According to WC, rock-salt CaO (Fm-3m) (at 10 GPa) has a calculated direct band gap of 3.844 eV. When CaO (NaCl type, Fm-3m) at ambient pressure is measured, the smallest direct gap is 6.88 eV (single crystal, 2 K, direct gap at X point).
At the PW91 level, osmium disulfide (P4₂/mnm, #136) shows an electronic density of states near the Fermi level (within about 0.2 eV) of 0.292 states/eV per atom.
At the GGA-PBEsol level, GaAl2P2As (Cm) shows a compression modulus of 81 GPa.
At the MACE-MPA-0+D3(BJ) (machine-learned potential) level, ordered ZnS₀.₅Te₀.₅ (P3m1, #156) (under biaxial strain of -2% in the (0001) plane) shows an average volume per atom of 23.1 A^3/atom.
At the GGA-PBEsol level, Ca₂Bi (I4/mmm, #139) shows a lattice parameter a of 4.786 Å, a unit-cell edge length c of 16.83 Å, a ρ of 4.983 g/cm^3 and a mean distance to the closest neighbouring atom of 3.230 Å. Experimentally, it has a = 4.72, c = 16.54 Å (diffraction).
At the PET-OMat-S (machine-learned potential) level, fluorite-type strontium fluoride ((001) in-plane biaxial strain of -2.4%, no out-of-plane cell relaxation) shows a strain energy of 9.677 meV/atom and a mean in-plane stress σ_∥ (positive = tensile) of -4.081 GPa.
According to GGA-PBEsol, rock-salt PbSe (Fm-3m) (at 2 GPa) has a lattice parameter a of 6.034 Å, a ρ of 8.653 g/cm^3, a mean distance to the closest neighbouring atom of 3.017 Å, a shortest Se–neighbor distance in the first coordination shell of 3.017 Å, a d_max from Se to its first coordination shell of 3.017 Å and a relative volume change of -3.394 %. Experiment gives PbSe (Fm-3m) at ambient pressure a density of 8.15 g/cm³ (300 K). Experiment gives PbSe (NaCl type, Fm-3m) at ambient pressure a = 6.117 Å (300 K).
At the GGA-PBEsol level, CaP₆ (Pm3̄m, #221) shows a lowest optical phonon frequency at Γ (imaginary shown as negative) of -167.9 cm-1.
According to GGA-PBEsol, NaCl-type lanthanum phosphide has a lattice parameter a of 5.976 Å, a ρ of 5.286 g/cm^3, a mean distance to the closest neighbouring atom of 2.988 Å and an average distance from P to its 6 nearest neighbors of 2.988 Å. When it is measured, a = 6.01 Å (rock-salt) and the density is 5.18 g/cm³ (cubic).
At the AM05 level, yttrium hexaboride (Pm3̄m, #221) (P = 7.5 GPa) shows an electronic density of states near the Fermi level (within about 0.2 eV) of 0.117 states/eV per atom.
According to PET-OMAD-S (machine-learned potential), ordered InP₀.₅As₀.₅ (P3m1, #156) has a compression modulus of 59 GPa.
At the GGA-PBEsol level, ordered CsI₀.₂₅Cl₀.₇₅ (Im3̄m, #229) shows an ε(0) of 12.3.
At the SCAN level, GaBP2 (P3m1) (+3.6% biaxial strain in the (0001) plane) (remark: doubtful) shows a CBM effective mass of 0.33 m0.
According to GGA-PBEsol, cubic boron arsenide (F4̄3m, #216) (P = 2.5 GPa) has a calculated E_gap of 1.07 eV. Experimentally, BAs (cubic, F-43m) at ambient pressure has a band gap of 1.81 eV.
At the GGA-PBE level, fluorite-type lanthanum dihydride (Fm3̄m, #225) (P = 10 GPa) shows a calculated E_gap of 0.00 eV. In the lab, LaH2 (Fm-3m) at ambient pressure shows a band gap of 0 eV (a metal, no gap).
According to DFT-LDA, MgLi₂O₂ (P3̄m1, #164) has an orientationally averaged effective hole mass (harmonic average) of 1.228 m0.
According to DFT-LDA, MgAgAs (F4̄3m, #216) has an electronic density of states near the Fermi level (within about 0.2 eV) of 0.107 states/eV per atom.
According to EAM (force field), D022 tantalum trialuminide (under biaxial strain of -2.4% in the (110) plane) has a strain energy of 13.08 meV/atom and a mean in-plane stress σ_∥ (positive = tensile) of -5.301 GPa.
At the MACE-MPA-0 (machine-learned potential) level, NbCo₂Ga (P4/mmm, #123) shows a compression modulus of 182 GPa.
At the LDA (VWN) level, HfZrC2 (P-6m2) shows an electronic density of states near the Fermi level (within about 0.2 eV) of 0.098 states/eV per atom.
At the GGA-PBE level, LaNi₂P₂ (I4/mmm, #139) shows an electronic density of states near the Fermi level (within about 0.2 eV) of 0.393 states/eV per atom.
According to WC, cuprite (cuprous oxide) (under biaxial strain of -0.5% in the (001) plane) has a calculated direct band gap of 0.533 eV. Measurements on unstrained Cu2O (Pn-3m) find a band gap of 2.1 eV (direct).
According to PET-OMAD-S (machine-learned potential), Pt (Fm-3m) has a G_Hill of 39.66 GPa, a Young's modulus E in the Hill approximation of 113.3 GPa, an elastic stiffness c11 of 296.9 GPa, an elastic stiffness c12 of 246.9 GPa, an elastic stiffness c44 of 54.09 GPa and a Poisson's ratio (Voigt–Reuss–Hill average) of 0.428. In experiments on Pt (Fm-3m), the shear modulus is 60.8 GPa (293 K), the Young's modulus is 170 GPa (fcc, 293 K), the C11 is 348.7 GPa (single crystal, 300 K, inelastic X-ray scattering), the C12 is 251 GPa (cubic, single crystal, 298 K), the C44 is 73.4 GPa (single crystal, 300 K, inelastic X-ray scattering) and the Poisson's ratio is 0.39 (298 K, annealed).
According to PET-OMAD-S (machine-learned potential), rock-salt ScN (Fm-3m) (at 6 GPa) has a G_Hill of 178.2 GPa, a Young's modulus E in the Hill approximation of 421.6 GPa, an elastic stiffness c11 of 471.3 GPa, an elastic stiffness c12 of 96.26 GPa, an elastic stiffness c44 of 172.3 GPa and a Poisson's ratio (Voigt–Reuss–Hill average) of 0.182.
According to revPBE, gamma-titanium aluminide (P4/mmm, #123) has an average volume per atom of 16.5 A^3/atom.
At the GGA-PBEsol level, antiperovskite Sr₃SnO shows a lattice parameter a of 5.100 Å, a ρ of 4.977 g/cm^3, a mean distance to the closest neighbouring atom of 2.761 Å and an average distance from Sn to its 12 nearest neighbors of 3.606 Å. In experiments on it, a = 5.139 Å (cubic antiperovskite, single crystal, literature diffraction value) and the density is 4.78 g/cm³ (perovskite type).
According to DFT-LDA, NiIn₂ (I4/mcm, #140) has an electronic density of states near the Fermi level (within about 0.2 eV) of 0.426 states/eV per atom.
At the SCAN level, 2H-SiC (P63mc) shows an average volume per atom of 10.3 A^3/atom. Measurements on SiC (P63mc) find a volume of 10.34 Å³/atom (diffraction).
At the GW (G0W0 from PBE) level, zinc-blende ZnSe (F-43m) shows a calculated E_gap of 2.33 eV. In the lab, ZnSe (F-43m) shows a band gap of 2.8 eV (cubic).
At the GGA-PBEsol level, InAl2Sb3 (P3m1) shows a calculated direct band gap of 0.658 eV.
According to GGA-PBE, Cu₂RhPt (I4/mmm, #139) has an average volume per atom of 13.6 A^3/atom.
At the GGA-PBEsol level, RuPtAgTi (F4̄3m, #216) shows a ρ of 12.51 g/cm^3, a mean distance to the closest neighbouring atom of 2.690 Å, a lattice parameter a of 6.213 Å and an average nearest-neighbor distance at the 8-coordinate Ti site of 2.690 Å.